With PBEsol, we obtain for ScBi2AlO6 (scandium bismuth aluminum oxide) (R3, No. 146) a calculated largest spacing between adjacent energy levels near the Fermi level of 2.927 eV and a calculated ε(lowest unoccupied) − ε(highest occupied) of 2.927 eV.

With HSEsol, we obtain for a Pb substitutional on Ga (site 3 of 4) in ordered GaSe0.75S0.25 (P3m1, No. 156) (x_Pb = 6.25%) a calculated largest spacing between adjacent energy levels near the Fermi level of 0.374 eV.

With PBEsol, we obtain for cubic antiperovskite Na3OBr a calculated largest spacing between adjacent energy levels near the Fermi level of 1.817 eV and a calculated ε(lowest unoccupied) − ε(highest occupied) of 1.817 eV.

Calculations on rock-salt KCl (Fm-3m, No. 225) with HSE06@PBE yield a calculated largest spacing between adjacent energy levels near the Fermi level of 6.477 eV and a calculated ε(lowest unoccupied) − ε(highest occupied) of 6.477 eV. In the lab, it shows a band gap of 8.5 eV (rock-salt, approximate).

With optB88-vdW, we obtain for a neutral Cu interstitial in B1 TlCl (32-atom host supercell) a calculated largest spacing between adjacent energy levels near the Fermi level of 2.021 eV and a calculated ε(lowest unoccupied) − ε(highest occupied) of 0.000 eV. In the lab, undoped TlCl (Pm-3m) shows a band gap of 3.2 eV (single crystal, luminescence excitation spectra).

Calculations on ordered Ge0.875Si0.125 (P3m1, No. 156) with PBE0 yield a calculated largest spacing between adjacent energy levels near the Fermi level of 1.258 eV and a calculated ε(lowest unoccupied) − ε(highest occupied) of 1.258 eV.

With LDA, we obtain for ordered Si0.5Ge0.5 (I-4m2, No. 119) a calculated largest spacing between adjacent energy levels near the Fermi level of 0.406 eV and a calculated ε(lowest unoccupied) − ε(highest occupied) of 0.406 eV. Experiment gives Si0.5Ge0.5 (alloy, amorphous) an optical gap of 1.45 eV (film, hydrogenated a-Si,Ge:H, about 50 at.% Ge, glow discharge, Tauc plot).

With HSE06, we obtain for an As substitutional on Se in a sheet of SnSSe (x_As = 14.3%) (remark: doubtful: the k-mesh, or the interpolation on it, may be too coarse) a calculated largest spacing between adjacent energy levels near the Fermi level of 1.162 eV, a total magnetization of the cell of 0.000 Bohr magnetons and a largest atomic spin magnetic moment of 0.000 Bohr magnetons.